Calculated properties

## monoclinic SrH2Se2 (C2/m, #12)
CAM-B3LYP results
calculated band gap: 6.8 eV

## Ca6SeTe2S3 (C2)
r2SCAN+D3(BJ)-ATM results
hole mass (harmonic mean over directions): 0.428 m_e
energy of mixing from Ca6SeTe5 and Ca6SeS5 in the C2/m structure: 48.83 meV/atom

## Lu4Pd3PtP4 (Fmm2)
GGA-PBEsol results
density of states within about 0.4 eV of the Fermi level: 0.376 states/eV per atom
shear modulus (Hill average): 48.45 GPa
Young's modulus (Hill average): 129.6 GPa
highest zone-centre vibration of the computed cell: 377.1 cm⁻¹
energy of mixing from LuPtP and LuPdP in the P-6m2 structure: 0.214 meV/atom
Poisson's ratio (Hill average): 0.338

## tetragonal BaNaSeF (P4/nmm, #129)
N12 results
remark: doubtful
hole mass (harmonic mean over directions): 0.946 m_e

## NbPt (Pmma), +1.6% uniaxial strain along [001]
SevenNet-0 (machine-learned potential) results
volume: 17 Å³ per atom

## orthorhombic CdCu2GeS2Se2 (Fmm2, #42)
CAM-B3LYP results
calculated band gap: 3.9 eV

## orthorhombic magnesium cadmium telluride Mg2CdTe3 (Cmc21, #36)
SOGGA11-X results
calculated band gap: 4.3 eV

## cubic lithium tantalum sulfide Li3TaS4 (P-43m, #215)
PET-MAD-S 1.6 (machine-learned potential) results
volume: 28 Å³ per atom

## tetragonal Cu-Ag-Al compound Cu4AgAl5 (P4/mmm, #123)
GGA-PBEsol results
remark: without LO-TO splitting
highest zone-center phonon: 282 cm⁻¹

## B2 AlCo, sheared by +3% between the [001] and [110] axes
r²SCAN results
mean distance to the nearest neighbour: 2.410 Å
shortest distance from Al to its first shell of neighbours: 2.410 Å
longest distance from Al to its first shell of neighbours: 2.480 Å

## tetragonal scandium zinc germanide ScZn2Ge (P4/mmm, #123)
GGA-PBEsol results
elastic Debye temperature: 402.4 K

## trigonal Zr2Ta2CN (P3m1, #156)
r²SCAN results
resistivity times mean free path, ρλ (along c): 24.82 10⁻¹⁶ Ω m²

## orthorhombic SnSr2S3Se (Ama2, #40)
GGA-PBEsol results
calculated band gap: 2.1 eV

## cubic YbCsCl3, +2.4% uniaxial strain parallel to [110]
BLYP+D3(BJ) results
volume: 32 Å³ per atom

## rhombohedral palladium magnesium fluoride PdMgF6 (R-3, #148)
r²SCAN results
volume: 12 Å³ per atom
experiment: volume 12.06 Å³/atom (diffraction)

## RbK2Nb3O9 (P3m1)
GW (G₀W₀@r2SCAN) results
calculated band gap: 3.9 eV

## orthorhombic rhodium gallium sulfide RhGaS (Pmn21, #31)
GGA-PBEsol results
remark: doubtful: the gap is so narrow that the bands may be inverted
electron effective mass: 0.69 electron masses

## Mo2TeSe3 (C2/m)
HSE06+D3(BJ) results
volume: 20 Å³ per atom

## monoclinic Sc3Cd3As3Se2S (Cm, #8)
GGA-PBEsol results
remark: doubtful: it relaxed to a cell whose proportions differ from the given one's by over 8%
bulk modulus: 56 GPa

## ReIn (P6/mmm), on the lattice of MnIn
GGA-PBEsol results
lowest optical phonon at the zone centre (negative if imaginary): 60.98 cm⁻¹

## Sn2Ge9Si (P3m1)
GGA-PBEsol results
formation energy: 0.1 eV per atom

## monoclinic La6P2SeS3 (C2, #5)
vdW-DF-C09 results
remark: doubtful: it includes the strain energy of another functional's geometry
energy of mixing from La3PSe2 and La3PS2 in the Immm structure: 3.238 meV/atom

## rhombohedral barium zinc oxide BaZnO2 (R-3m, #166), at 1 GPa
PET-OMAD-S (machine-learned potential) results
mean lattice thermal conductivity at 300 K: 7.148 W/(m K)
lattice thermal conductivity across the c axis at 300 K: 6.517 W/(m K)
lattice thermal conductivity along the c axis at 300 K: 8.409 W/(m K)
mean lattice thermal conductivity at 300 K with a single isotope of each element: 7.198 W/(m K)

## tetragonal Al2CS (P-4m2, #115)
MS2 results
formation energy: -0.6 eV per atom

## orthorhombic YNaSeTe (I212121, #24), ε_biax = -1.6% in the (001) plane
r²SCAN results
lowest optical phonon at the zone centre (negative if imaginary): 53.59 cm⁻¹
mean electronic relative permittivity: 4.740
long-wavelength refractive index (mean over directions): 2.177

## tetragonal silver gallium oxide AgGaO2 (I-42d, #122), +1.2% uniaxial strain parallel to [110]
HSE results
calculated band gap: 1.6 eV
experiment: unstrained AgGaO2 (β, cristobalite type): band gap 2.18 eV

## tetragonal La-Ag-Al compound La2AgAl7 (P-4m2, #115)
r²SCAN results
lattice constant a: 4.356 Å
lattice constant c: 11.13 Å
density: 4.517 g/cm³
mean distance to the nearest neighbour: 2.744 Å

## tetragonal Y-Lu-Zn-In compound YLu3Zn2In2 (P-4m2, #115)
PET-OMat-S (machine-learned potential) results
formation energy: -0.4 eV per atom

## cubic cesium rubidium gallium fluoride Cs2RbGaF6 (Fm-3m, #225)
GW (G₀W₀@r2SCAN) results
calculated smallest direct gap: 10.10 eV

## trigonal GaSi2HS (P3m1, #156)
PBE0 results
calculated smallest direct gap: 2.633 eV

## trigonal calcium tin sulfide CaSn2S3 (P-3m1, #164)
B3PW91 results
calculated band gap: 1.3 eV

## orthorhombic Ni2YSiP (Fmm2, #42)
HSE results
density of states within about 0.4 eV of the Fermi level: 0.312 states/eV per atom